Calculated properties

## rhombohedral K3Ag3As2 (space group R-3m)
DFT-r2SCAN results
average volume per atom: 27.6 Å³/atom
measured: volume = 27.64 Å³/atom (diffraction)

## AgHg2AlS4 (space group I-4)
r²SCAN+rVV10 results
average volume per atom: 23.2 Å³/atom

## tetragonal ThSnTe (space group I4/mmm)
DFT-PBE results
average volume per atom: 29.9 Å³/atom

## KTiF4 (space group P4/mmm)
DFT-PBEsol results
average volume per atom: 16.4 Å³/atom

## rhombohedral Ca7Bi2S10 (space group R-3m)
r²SCAN+rVV10 results
average volume per atom: 23.8 Å³/atom

## monoclinic C3O3N3Cl3 (space group C2/c)
r²SCAN+D4 results
average volume per atom: 15.8 Å³/atom

## tetragonal WMoNi8 (space group P4/m)
DFT-r2SCAN results
average volume per atom: 11.3 Å³/atom

## triclinic C4HNBr3 (space group P-1)
r²SCAN+D4 results
average volume per atom: 19.8 Å³/atom

## triclinic PbCuO(OH)5 (space group P1)
r²SCAN+rVV10 results
average volume per atom: 8.6 Å³/atom

## orthorhombic Fe3Te (space group Pmmn)
r²SCAN+rVV10 results
average volume per atom: 16.9 Å³/atom

## orthorhombic Li2CuO2 (space group Immm)
DFT-r2SCAN results
average volume per atom: 9.8 Å³/atom
measured: volume = 9.80 Å³/atom (diffraction)

## Y(BH4)Br2 (space group I222)
r²SCAN+rVV10 results
average volume per atom: 16.6 Å³/atom

## tetragonal RbCrSe (space group P4/nmm)
DFT-r2SCAN results
average volume per atom: 26.9 Å³/atom

## cubic YAgTe2 (space group Fd-3m)
DFT-r2SCAN results
average volume per atom: 29.4 Å³/atom

## hexagonal PrBeSi (space group P63/mmc)
DFT-PBE results
average volume per atom: 19.6 Å³/atom

## tetragonal MnI2·4H2O (space group P4/m)
r²SCAN+rVV10 results
average volume per atom: 14.3 Å³/atom